DFT results

[BLYP] zincblende HgTe, at 2 GPa: cell volume per atom = 37.0 Å³/atom [experiment: HgTe (F-43m) at ambient pressure: volume = 34.01 Å³/atom (diffraction)]